## monoclinic indium germanate
PET-OMat-S (machine-learned potential) results
volume: 13.5 Å³/atom
measured: volume = 12.73 Å³/atom (300 K, diffraction)

## TiZr₂NbSi₄ [Pmm2]
PBE results
volume: 16.8 Å³/atom